First-principles data

Formula & Symmetry & System & Functional & Remark & Result & expt. \\
\hline
IrAgNi2Al4 & R-3m & - & HISS+SOC & - & DOS within ~0.2 eV of E$_{F}$ 0.220 states/eV per atom & - \\
Co2WSi3 & P-4m2 & - & SOGGA & - & polycrystalline shear modulus in the Voigt-Reuss-Hill approximation 111.5 GPa; Hill Young's modulus E$_{H}$ 286.6 GPa; elastic tensor component C$_{11}$ 399.1 GPa; elastic tensor component C$_{12}$ 114.0 GPa; elastic tensor component C$_{13}$ 150.2 GPa; elastic tensor component C$_{33}$ 378.1 GPa & - \\
titanium tantalum chromium carbide (Ti$_{2}$Ta$_{2}$Cr$_{2}$C$_{3}$) & C2/m, monoclinic & - & MACE-MPA-0 (machine-learned potential) & without LO-TO splitting & highest Γ-point phonon frequency 629 cm⁻¹ & - \\
potassium calcium cadmium telluride (K$_{2}$CaCd$_{2}$Te$_{4}$) & C2/m, monoclinic & - & DFT-PBEsol & - & ΔE$_{f}$ -0.91 eV atom⁻¹ & - \\
tetragonal CHN & I4mm, tetragonal & at a pressure of 1 GPa & DFT (LDA) & - & lowest q = 0 optical phonon frequency ν$_{opt}$ (minus sign if imaginary) 289.7 cm⁻¹ & - \\
Hf-Mn-Zn compound HfMn$_{2}$Zn$_{3}$ & P4/mmm, tetragonal & lattice parameters set to HfTi$_{2}$Zn$_{3}$ values & DFT-HSE06 & - & bulk elastic modulus 94 GPa & - \\
Nb4Ru5Pt & C2/m & - & LDA (VWN) & - & DOS within ~0.2 eV of E$_{F}$ 0.647 states/eV per atom & - \\
Mg$_{8}$S$_{5}$Se$_{2}$Te & P3m1, trigonal & - & DFT-HSE06 & - & mean atomic volume 24.7 Å3/atom & - \\
Heusler TiFe$_{2}$Si & - & - & DFT-HSE06 & - & theoretical lowest direct bandgap 2.108 eV & TiFe2Si (full Heusler L2_1, Fm-3m): band gap = 0.4 eV (film, 300 K, optical absorption) \\
RaAgSF & P4/nmm, tetragonal & - & mBJ & - & theoretical lowest direct bandgap 2.472 eV & - \\
yttrium lutetium scandium sulfide (Y$_{2}$LuScS$_{6}$) & C2/m, monoclinic & - & DFT-PBEsol & - & lattice constant a 12.05 Å; b 3.701 Å; lattice constant c 9.283 Å; density ρ 4.737 g/cm3; mean nearest-neighbour (NN) spacing 2.589 Å; lattice angle β of the conventional cell 92.16 ° & - \\
Ge$_{10}$Sn$_{3}$SiC$_{2}$ & Cm, monoclinic & uniaxial strain ε = +3.6% along [010] & OFR2 & - & DOS within ~0.4 eV of E$_{F}$ 0.181 states/eV per atom & - \\